Simulation summary

compound & symmetry & system & theory & remark & result & experiment \\
\hline
NbS & P3m1, No. 156 & Pb$_\text{Nb}$ defect, 1 of 18 replaced & DFT-PBEsol & - & substitution energy E$_{sub}$ 4.14 eV & - \\
CoPt$_3$ & Pm$\bar{3}$m, No. 221 & Na$_\text{Pt}$ defect, 1 of 24 replaced & DFT-HSE06 & doubtful: it includes the strain energy of another functional's geometry & substitution energy E$_{sub}$ 1.34 eV & - \\
Mo$_3$Nb$_5$ & P4/mmm, No. 123 & (110) surface, 4.5 Å thick & r2SCAN+D3(BJ)-ATM & - & density of states within about 0.2 eV of the Fermi energy 1.332 states/eV per atom & - \\
Al$_2$Ga$_3$P$_4$Sb & Imm2, No. 44 & - & HISS & doubtful & m$_h$* (harmonic average over directions) 0.378 m₀ & - \\
Cs$_2$F$_8$MgTl$_2$Zn & Amm2, No. 38 & - & DFT-r2SCAN & - & enthalpy of formation -2.81 eV per atom & - \\
N$_3$Y$_4$ & I4/mmm, No. 139 & (100) surface, 12.2 Å thick & DFT-r2SCAN & - & average nearest-neighbor distance ⟨d$_{NN}$⟩ 2.368 Å; slab thickness d between the centres of the outermost atoms 10.00 Å; smallest interatomic separation 2.302 Å & - \\
Al$_2$Ir$_3$Mn & P4/mmm, No. 123 & neutral V$_\text{Mn}$ defect, 24-site supercell, all Δμ = 0 relative to the elemental phases & DFT-PBEsol & - & formation energy E$_f$ 1.86 eV & - \\
epsilon-InSe & - & - & HSE06@PBE & - & theoretical band gap E$_g$ 1.02 eV & band gap 1.31 eV (4 K, near-band-edge photoluminescence peak) \\
zinc-blende AlN & - & - & DFT (LDA) & - & theoretical band gap E$_g$ 3.25 eV & band gap 5.34 eV (zincblende) \\
AgAlSeTe & I2$_1$2$_1$2$_1$, No. 24 & - & DFT-r2SCAN & - & effective mass of electrons 0.16 m₀ & - \\
In$_4$Rh$_3$ & R$\bar{3}$m, No. 166 & (10$\bar{1}$1) surface, 11.5 Å thick & HSE12s & - & work function 4.12 eV & - \\
L12 NbRu3 & Pm-3m & - & DFT-PBEsol & - & enthalpy of formation -0.13 eV per atom & - \\
Be$_2$Hf & P6/mmm, No. 191 & (11$\bar{2}$0) surface, 11.3 Å thick & MS0 & - & theoretical band gap E$_g$ 0.00 eV & - \\
La$_2$ScZn & P4mm, No. 99 & (110) surface, 10.0 Å thick & N12-SX & - & density of states within about 0.2 eV of the Fermi energy 0.728 states/eV per atom & - \\
CdCl$_2$F$_2$Rb$_2$ & - & film with its surfaces parallel to the (100) planes, thickness t ≈ 9 Å (ordered-cell indices) & HSE12s & - & theoretical band gap E$_g$ 5.57 eV & - \\
Pt$_9$Ti$_2$Zr & P4/mmm, No. 123 & neutral V$_\text{Pt}$ defect (site 4 of 4), 24 atoms/cell & DFT-PBEsol & doubtful: the average over energy may be far from the value at the Fermi level itself, and can even change the other way & density of states within about 0.4 eV of the Fermi energy 0.571 states/eV per atom & - \\
CoIn$_2$Zr$_6$ & P$\bar{6}$2m, No. 189 & Hf$_\text{Zr}$ defect (13-fold site), 1 of 18 replaced & DFT-PBEsol & - & substitution energy E$_{sub}$ 0.15 eV & - \\
Ge$_2$NaPd$_3$ & Imma, No. 74 & Au$_\text{Pd}$ defect (site 2 of 2), 1 of 18 replaced & DFT-PBEsol & - & density of states within about 0.4 eV of the Fermi energy 0.255 states/eV per atom & - \\
HfZn$_4$Zr & Immm, No. 71 & (100) surface, 4.3 Å thick & DFT-PBEsol & - & work function 4.33 eV & - \\
As$_3$Be$_2$PSn$_2$ & C2, No. 5 & Pb$_\text{Sn}$ defect, Pb doping level: 25% & r2SCAN+rVV10+SOC & - & theoretical widest gap in the density of states around E$_F$ 0.314 eV; theoretical E$_{LUMO}$ − E$_{HOMO}$ 0.314 eV & - \\
Ge$_3$PS$_4$Y$_8$ & R$\bar{3}$m, No. 166 & neutral Ge$_\text{i}$ defect, 32-site supercell, all Δμ = 0 relative to the elemental phases & DFT (LDA) & doubtful: it includes the strain energy of another functional's geometry & formation energy E$_f$ 1.41 eV & - \\
CoSn$_2$Y$_6$ & P31m, No. 157 & neutral V$_\text{Sn}$ defect, 27 atoms/cell & DFT-HSE06 & - & density of states within about 0.4 eV of the Fermi energy 0.913 states/eV per atom & - \\
Ba$_2$LaNbO$_6$ & C2/m, No. 12 & - & DFT-PBEsol & - & average volume per atom 15.8 Å³ per atom & volume 16.10 Å³/atom (diffraction) \\
GeSi3C3Sn & Amm2 & (010) surface, 10.3 Å film & DFT-r2SCAN & - & average nearest-neighbor distance ⟨d$_{NN}$⟩ 1.976 Å; slab thickness d between the centres of the outermost atoms 9.820 Å; smallest interatomic separation 1.837 Å & - \\